DFT results

GGA-PBEsol predicts that CaRhAl (space group P-62m, No. 189) has an elastic stiffness constant C33 of 121.4 GPa, an elastic stiffness constant C44 of 49.06 GPa, a Poisson's ratio from the Hill-averaged bulk and shear moduli of 0.332, an isotropic aggregate V_P of 5.194 km s⁻¹, a v_t (polycrystal) of 2.603 km s⁻¹ and an elastic Debye temperature θ_D of 328.1 K.
HSE predicts that GaAlPSb (space group Pmm2) (+2% biaxial strain in the (010) plane) has a calculated smallest direct gap of 0.788 eV.
HSE predicts that Ta3Ga (space group Pm-3n) has a calculated band gap E_g of 0.00 eV.
HSE predicts that Ni2In3 (space group P-3m1, No. 164) has a cell volume per atom of 17.6 Å³/atom. Experiment gives it a volume of 17.65 Å³/atom (diffraction).
WC predicts that rock-salt BaO (space group Fm-3m) (+0.5% biaxial strain in the (110) plane) has a calculated band gap E_g of 1.93 eV. Measurements on unstrained BaO (rocksalt, Fm-3m) find a band gap of 4.0 eV.
GGA-PBEsol gives BaMnWO6 (space group P312, No. 149) (uniaxially strained by -1% along [11-20]) a magnetization M of 0.33 μB per atom.
TPSS predicts that Ga4PAs2Sb (space group P-4m2, No. 115) has a heat of formation of -0.27 eV/atom.
TASK gives TlTaF6 (space group Fm-3m, No. 225) a m_h* (harmonic average over directions) of 1.075 m₀.
rVV10 predicts that SbI3Br2Cl6 (space group P-1, No. 2) (P = 4.5 GPa) has a lowest zone-center optical phonon frequency (negative if imaginary) of 56.31 1/cm.
r²SCAN+rVV10 gives ZnYAl4 (space group Immm, No. 71) an electronic DOS in a window of about ±0.2 eV centered on the Fermi energy of 0.318 states/eV per atom.
GGA-PBEsol predicts that Sc4AlGaN2 (space group P-6m2, No. 187) (with the lattice vectors of Sc4InGaN2) has a ρ_ab (phonon-limited, 300 K) of 27.97 μΩ cm, an electron-phonon coupling parameter of 0.670 and an electron mean free path at 300 K of 3.770 nm.
r²SCAN predicts that Ga4AlN2As3 (space group R3m, No. 160) ((0001) biaxial strain, ε_∥ = +1%, ε_⊥ = 0) has an electronic DOS in a window of about ±0.2 eV centered on the Fermi energy of 0.092 states/eV per atom, an energy relative to the unstrained structure of 2.297 meV/atom and a half-trace of the in-plane stress tensor (compression negative) of 1.999 GPa.
RPA@r²SCAN predicts that Ag4BC (space group P4/mmm) (remark: doubtful: the cell and its end members may not have kept one structure) has an enthalpy of mixing ΔH_mix from the Fm-3m end members Ag2B and Ag2C of -2.494 meV/atom.
PET-MAD-S 1.6 (machine-learned potential) predicts that CaZnGa3 (space group I-4m2, No. 119) has a Hill-averaged shear modulus G_H of 30.87 GPa, an aggregate Young's modulus Y (VRH) of 78.89 GPa, an elastic stiffness constant C11 of 106.2 GPa, an elastic stiffness constant C12 of 27.79 GPa, an elastic stiffness constant C13 of 34.79 GPa and an elastic stiffness constant C33 of 128.4 GPa.
r²SCAN gives Ir3Ni (space group P-6m2, No. 187) an electronic DOS in a window of about ±0.2 eV centered on the Fermi energy of 1.327 states/eV per atom, a mean Fermi speed of 3.555 10⁵ m/s, a ħω_p (directional average) of 6.877 eV, a ħω_p,ab of 6.887 eV, a Drude plasma energy ħω_p along the c axis of 6.858 eV and a product of resistivity and electron mean free path, averaged over directions of 4.956 10⁻¹⁶ Ω m².
MS0 predicts that Hf4CN3 (space group Pm-3m, No. 221) has a heat of formation of -1.61 eV/atom.
DFT-LDA gives CsRbLi4Sb2 (space group Pmm2, No. 25) an electron effective mass of 0.23 m₀.
HSE predicts that WCo2Cu (space group I4/mmm) has a calculated band gap E_g of 0.00 eV.
DFT-LDA gives GaAl2P3 (space group Imm2, No. 44) (uniaxially strained by -1% along [100]) a calculated smallest direct gap of 1.797 eV.
vdW-DF2 gives TaCu2Al3 (space group P4/mmm, No. 123) a lowest zone-center optical phonon frequency (negative if imaginary) of 70.09 1/cm.
r²SCAN gives RuIr2 (space group P-3m1, No. 164) a ρ_ab (phonon-limited, 300 K) of 6.645 μΩ cm, a phonon contribution to the c-axis resistivity at 300 K of 9.040 μΩ cm, an electron-phonon coupling parameter of 0.550 and an electron mean free path at 300 K of 6.358 nm.
GGA-PBEsol predicts that Cs2KRbCa4Sb4 (space group I4mm) has a lowest zone-center optical phonon frequency (negative if imaginary) of 37.20 1/cm, a mean clamped-ion dielectric constant of 6.339 and a n_avg (long-wavelength limit, mean over directions) of 2.518.
r²SCAN predicts that L11 CuNi (space group R-3m) (remark: doubtful) has a magnetization M of 0.13 μB per atom.
DFT-LDA gives SrIrNi (space group Imma) an electronic DOS in a window of about ±0.2 eV centered on the Fermi energy of 0.746 states/eV per atom.
DFT-LDA predicts that cinnabar-phase CdTe (uniaxially strained by -0.5% along [1-100]) has a calculated band gap E_g of 0.57 eV. In the lab, unstrained CdTe (F-43m) shows a band gap of 1.47 eV (300 K).
r²SCAN predicts that cubic HfO2 has a calculated density of 10.80 g/cm³, a mean nearest-neighbor separation of 2.190 Å, a lattice parameter along the a axis of 5.058 Å and a d_min(Hf–any atom) of 2.190 Å. Experiment gives HfO2 (Fm-3m) a density of 10.3 g/cm³ (fluorite, high-temperature phase) and a = 5.11 Å (cubic).
rVV10 gives SnGe2Se6 (space group C2/m, No. 12) (with the lattice vectors of SnPt2Se6) a mean nearest-neighbor separation of 2.661 Å and an average Ge-site bond length (6 nearest neighbors) of 2.660 Å.
GGA-PBEsol predicts that RhGe2 (space group Pnnm) has a cell volume per atom of 16.6 Å³/atom.
HSE gives ZrAlB4 (space group Pmmm, No. 47) ((1,1) superlattice) an electronic DOS in a window of about ±0.4 eV centered on the Fermi energy of 0.123 states/eV per atom, a Hill-averaged shear modulus G_H of 153.8 GPa, an aggregate Young's modulus Y (VRH) of 377.3 GPa, a Poisson's ratio from the Hill-averaged bulk and shear moduli of 0.227, an isotropic aggregate V_P of 9.526 km s⁻¹ and a v_t (polycrystal) of 5.662 km s⁻¹.
DFT-LDA gives Sn2AsSe (space group R-3m, No. 166) an electronic DOS in a window of about ±0.2 eV centered on the Fermi energy of 0.566 states/eV per atom and a mean Fermi speed of 6.814 10⁵ m/s.
revTPSS predicts that IrAlCu2 (space group P4mm, No. 99) has a cell volume per atom of 12.5 Å³/atom.
HSE gives BeHg3S4 (space group I-42m, No. 121) ((001) plane strained biaxially by +0.5%) a relative change in the (001) interplanar spacing of -0.654 %.